Calculated properties

Boltzmann equation in PET-MAD (on a structure that the potential relaxed and DFT didn't) predicts that ZrHf2GeO8 (I-4, No. 82) (temperature: 300) has a mean LTC at 300 K (phonon Boltzmann equation, machine-learned force field) of 3.80 W m-1 K-1, a phonon thermal conductivity in the direction of highest conductivity at 300 K from Boltzmann transport calculations with an ML potential of 4.20 W m-1 K-1, a κL along the lowest-κ direction at 300 K (MLIP, BTE) of 3.00 W m-1 K-1, a κph anisotropy ratio (max/min, 300 K, MLFF + BTE) of 1.40, a mean lattice contribution to the thermal conductivity at 300 K with all elements monoisotopic (Boltzmann equation, machine-learnt potential) of 3.80 W m-1 K-1 and a mean relative phonon linewidth at 300 K (BTE, machine-learning potential) of 2.4 %.
r²SCAN+rVV10 predicts that Na2SiTe4 (P-1, No. 2) has a ρ_calc of 4.05 g/cc and a crystal binding energy relative to isolated atoms of 2.97 eV/atom.
PBE gives Cu2ZnAl (Fm-3m) a ρ_calc of 6.94 g/cc, a decomposition energy ΔEd (compound minus competing phases) of 19 meV/atom, a crystal binding energy relative to isolated atoms of 3.05 eV/atom and a density of states at the Fermi level of 0.19 per eV per atom.
r2SCAN predicts that TlMgH3 (Pm-3m, No. 221) has a ρ_calc of 5.94 g/cc, a decomposition energy ΔEd (compound minus competing phases) of 176 meV/atom and a crystal binding energy relative to isolated atoms of 2.14 eV/atom.
r2SCAN gives Ge3SeS2 (Cmc21, No. 36) a theoretical energy gap of 1.18 eV.
r²SCAN, from the optical spectrum predicts that L10 GaTi has a free-carrier plasma energy of 5.06 eV.
r2SCAN gives PdLi4H4 (I4/mmm, No. 139) a room-temperature resistivity of 20.1 uOhm cm.
r2SCAN predicts that Ba4BiAsO (I4mm) has an ε_elec from r2SCAN of 8.18.
PBEsol gives Ra5Cu2As2F6 (R-3m) a cell volume per atom of 23.0 Å^3/atom.
r2SCAN gives CaGaAlS4 (I-4) a formation energy of -1.44 eV/atom.
r²SCAN+rVV10 gives ZrSnO3 (R-3) a theoretical Eg^dir of 3.19 eV.
r²SCAN+rVV10 predicts that Li2Si4O9 (P2, No. 3) has a static k value of 3.9.
PBEsol, Reuss's bound at 300 K predicts that B20 NiSi has a PBEsol Reuss bulk modulus KR at 300 K of 189 GPa. Measurements on it find a bulk modulus of 161 GPa (powder, diamond anvil cell XRD at room temperature).
r2SCAN predicts that Cd2Ca (P63/mmc, No. 194) has a ρ_calc of 5.89 g/cc, a decomposition energy ΔEd (compound minus competing phases) of -43 meV/atom, a crystal binding energy relative to isolated atoms of 1.78 eV/atom and a density of states at the Fermi level of 0.42 per eV per atom.
PBEsol, quasi-harmonic to first order predicts that InTb3N (Pm-3m, No. 221) has a PBEsol mean coefficient of linear thermal expansion (CLTE) between 300 and 1000 K of 9.1 ×10⁻⁶ K⁻¹, an average linear thermal expansion coefficient at 300 K (PBEsol) of 8.4 ×10⁻⁶ K⁻¹, an average Grüneisen parameter at 300 K (PBEsol) of 1.34 and a (∂P/∂T)_V at 300 K from PBEsol of 2.37 MPa/K.
r²SCAN+rVV10, from the Fermi surface gives D022-Ga3Ti (I4/mmm, No. 139) a mean plasma frequency of 4.85 eV.